{"compound": "Cr23C6", "space_group": "#225", "method": "HSEsol", "volume [Å³ per atom]": 11.5, "measured": "volume = 10.41 Å³/atom (diffraction)"}
{"compound": "CrS", "space_group": "C2/c", "method": "r2SCAN", "formation energy [eV per atom]": -0.90, "measured": "formation enthalpy = -155.65 kJ/mol (monoclinic, 298 K)"}